Simulation summary

In the lab, unstrained CsCl (Pm-3m) shows a band gap of 8.3 eV. We ran GW (G₀W₀@PBE) on B1 cesium chloride (+1% uniaxial strain along [111], other dimensions held) and found that its calculated electronic band gap is 7.58 eV.

We ran PET-OMAD-S (machine-learned potential) on Tl2As2SnS6 (P-3) (+2.4% biaxial strain in the (0001) plane) and found that its E_strained − E_unstrained is 8.116 meV/atom and its average in-plane normal stress (+ tensile, − compressive) is 2.119 GPa.